Calculated properties

TaWCN (space group Pmm2, No. 25) was studied in PBEsol, where its cell length a equals 2.847 Å, its b lattice parameter equals 2.921 Å, its c equals 5.052 Å, its crystallographic density Dx equals 15.45 g/cc and its mean nearest-neighbour distance equals 2.202 Å. Within PBEsol, Ni₃Ir (space group Pmm2, No. 25) (remark: doubtful) is found to have a magnetic moment of 0.5 Bohr magnetons per atom. TeMoO6 (space group P4/mbm) (at 10 GPa) was studied in r2SCAN, where its cell length a equals 5.090 Å, its c equals 7.459 Å, its crystallographic density Dx equals 5.493 g/cc, its mean nearest-neighbour distance equals 1.871 Å, its minimum distance from Te to its nearest neighbors equals 1.864 Å and its longest Te bond length in the first coordination shell equals 1.877 Å. Within PBEsol, In₂AlSb₂As (space group P3m1, No. 156) is found to have a VRH shear modulus G of 23.93 GPa, a VRH Young's modulus of 61.86 GPa, an elastic stiffness c11 of 85.80 GPa, an elastic stiffness c12 of 34.61 GPa, an elastic stiffness c13 of 28.34 GPa and an elastic stiffness c33 of 93.47 GPa. ZrGeSi₄N₈ (space group Pm, No. 6) (-3.6% biaxial strain parallel to (001)) was studied in GFN1-xTB (tight binding) (remark: doubtful), where its reciprocal of the direction-averaged inverse hole effective mass equals 2.281 mₑ. CuAlO2 (space group I-42d) (+2.4% biaxial strain in the (001) plane, other dimensions held) was studied in PBE, where its theoretical bandgap equals 0.0 eV. Mg4GeSiO8 (space group P3m1) was studied in HSE06, where its theoretical bandgap equals 5.8 eV. In the lab, unstrained CdIn2Se4 (α, P-42m) shows a smallest direct gap of 1.64 eV (optical absorption). pseudocubic cadmium indium selenide (uniaxial strain ∥ [100]: -3.6%, transverse dimensions constant) was studied in PBE0, where its theoretical minimum vertical band gap equals 2.534 eV. When unstrained TiO2 (phase not stated) is measured, the band gap is 3.2 eV (pure). Within PBEsol, TiO₂ (titanium dioxide) (space group P3₁21, No. 152) (+0.8% axial strain in the [11̄00] direction) is found to have a theoretical bandgap of 3.4 eV. When LiGaO2 (Pna21) is measured, the volume is 10.75 Å³/atom (diffraction). Within LDA, α-lithium gallate is found to have a cell volume per atom of 8 Å³ per atom. Experimentally, AlBiO3 (perovskite, R3c) at ambient pressure has a density of 8.201 g/cm³ (from unit-cell volume). Within r2SCAN, cubic perovskite AlBiO₃ (10 GPa) is found to have a cell length a of 3.703 Å, a crystallographic density Dx of 9.284 g/cc, a mean nearest-neighbour distance of 2.005 Å, a minimum distance from Al to its nearest neighbors of 1.852 Å, a longest Al bond length in the first coordination shell of 1.852 Å and a relative change in volume ΔV/V0 of -4.238 %. Within revPBE, SnSrHf2O6 (space group P4/mmm) (remark: doubtful: it includes the strain energy of another functional's geometry) is found to have a formation energy per atom of -2.7 eV atom⁻¹. CdSe (space group Fm-3m) was studied in PBE (remark: doubtful), where its DOS near EF (about ±0.2 eV) equals 0.170 states/eV per atom. ordered Ta₀.₅Nb₀.₅Si₂ (space group P2, No. 3) was studied in PET-MAD-S 1.6 (machine-learned potential), where its K0 equals 162 GPa. Within PET-OMAD-S (machine-learned potential), Hf3ZrO8 (space group I-42m) (+2.4% biaxial strain in the (100) plane) is found to have an E(ε) − E(0) of 14.63 meV/atom and a mean in-plane normal stress in the tension-positive convention of 8.371 GPa. SnGeSi₂O₈ (space group Imm2, No. 44) (+1% biaxial strain parallel to (001)) was studied in rigid-ion Morse (force field), where its E(ε) − E(0) equals 2.474 meV/atom and its mean in-plane normal stress in the tension-positive convention equals 4.099 GPa.